With PBEsol, we obtain for tetragonal TiHf₂Hg [P4/mmm] (lattice parameters set to MgHf₂Ti values) (remark: doubtful) a density of electronic states g(E) within roughly 0.2 eV on either side of the Fermi level of 0.812 states/eV per atom.
Calculations on rhombohedral SnRh₂Ba [R3̄m] with r2SCAN yield a volumetric mass density of 7.590 g/cm3, an average distance from each atom to its closest neighbor of 2.791 angstrom, a unit cell dimension a of 4.567 angstrom, a lattice parameter c of 16.78 angstrom and a mean distance d_avg of the 6 nearest atoms from the Sn site of 2.664 angstrom.
With PBEsol+D3, we obtain for tetragonal BaSe₂S [P4̄2₁m] a C13 of 25.01 GPa, a C33 of 61.54 GPa, a C44 of 29.62 GPa, a Poisson's ratio (Voigt–Reuss–Hill average) of 0.253, a polycrystalline longitudinal sound velocity of 3.615 km s⁻¹ and a transverse wave speed c_T in a polycrystalline solid of 2.078 km s⁻¹.
With MACE-MPA-0 (machine-learned potential), we obtain for orthorhombic TiScNO₂ [I2₁2₁2₁] an atomic volume of 11 Å3/atom.
Calculations on MgSc2HfO6 [R3] with mBEEF yield a m_e* of 2.89 m₀.
Calculations on MgLaAl2 [P4/mmm] with optPBE-vdW yield an atomic volume of 24 Å3/atom.
Calculations on tetragonal CSi₅ [I4̄m2] with r2SCAN yield a volumetric mass density of 2.559 g/cm3, an average distance from each atom to its closest neighbor of 2.168 angstrom, a unit cell dimension a of 3.580 angstrom, a lattice parameter c of 15.43 angstrom and a mean distance d_avg of the 4 nearest atoms from the C site of 2.050 angstrom.
With PBEsol, we obtain for hexagonal Ti₃Ta₂CN₄ [P6̄m2] a magnetization M of 0.1 μB per atom.
Calculations on ZrSi2-type HfSi₂ (at 8 gigapascals) with LDA (VWN) yield a density of electronic states g(E) within roughly 0.2 eV on either side of the Fermi level of 0.212 states/eV per atom.
Calculations on hexagonal AlTi₂ [P6̄2m] with LDA yield a formation energy per atom of -0.3 eV atom⁻¹.
With PBEsol, we obtain for cubic AlCa₃ [Pm3̄m] an average electron speed at the Fermi level of 2.202 10⁵ m/s, an arithmetic mean of the Voigt and Reuss shear moduli of 11.70 GPa, a Young's modulus E in the Hill approximation of 30.61 GPa, a C11 of 30.51 GPa, a C12 of 24.67 GPa and a C44 of 26.61 GPa.
Calculations on orthorhombic AlPd [Pmmn] (lattice parameters set to NiAl values) with PBEsol yield a wavenumber of the lowest-lying optical phonon at the Brillouin zone centre (negative if imaginary) of 115.1 1/cm.
Calculations on Zr2W2C3 [Imm2] with vdW-DF2 yield a density of electronic states g(E) within roughly 0.2 eV on either side of the Fermi level of 0.460 states/eV per atom.
With r2SCAN, we obtain for rhombohedral Cr₂S₃ [R3̄c] (remark: without LO-TO splitting) a highest phonon wavenumber at q = 0 (without LO–TO splitting) of 359 1/cm. As measured, Cr2S3 (R-3) has a highest zone-centre phonon of 363.5 cm⁻¹ (powder, Raman).
With r2SCANh, we obtain for Fr2Ga2As2O [C2/m] an atomic volume of 28 Å3/atom.
Calculations on orthorhombic PdMoGeSi [Pmn2₁] with HSE06 yield a theoretical E_gap of 0.0 eV.
With LAK, we obtain for monoclinic WMo₂Ti₃B₆ [C2] (remark: doubtful: it includes the strain energy of another functional's geometry) a formation energy per atom of -0.8 eV atom⁻¹.
With PBEsol, we obtain for orthorhombic Al₂InAs₃ [Imm2] (ε_biax = -1.2% in the (001) plane) a strain energy E_s of 2.193 meV atom⁻¹ and an average in-plane stress (tensile positive) of -1.194 GPa.
Calculations on rhombohedral TlAgSe₂ [R3̄m] (ε_biax = +1.2% in the (112̄0) plane) with WC yield a density of electronic states g(E) within roughly 0.2 eV on either side of the Fermi level of 0.651 states/eV per atom and an average electron speed at the Fermi level of 5.472 10⁵ m/s.
With SevenNet-0 (machine-learned potential), we obtain for Ba3Hf2O7 [I4/mmm] (remark: without LO-TO splitting) a highest phonon wavenumber at q = 0 (without LO–TO splitting) of 667 1/cm.
Calculations on triclinic GaAlIn₂Te₆ [P1] with PBEsol+D3(BJ) (remark: doubtful) yield a m_e* of 0.32 m₀.
Calculations on Nb8AsP7 [Cmm2] (+1.6% biaxial strain in the (010) plane) with MS0 yield an atomic volume of 16 Å3/atom.
Calculations on tetragonal Mo₈Ta [I4/mmm] (sheared by +0.75% between the [001] and [100] axes) with PBEsol yield a density of electronic states g(E) within roughly 0.2 eV on either side of the Fermi level of 0.519 states/eV per atom, a strain energy E_s of 0.273 meV atom⁻¹ and a stress in shear of 0.769 GPa.
With HSE06, we obtain for BeZnGe2As4 [I-42m] a theoretical E_gap of 0.5 eV.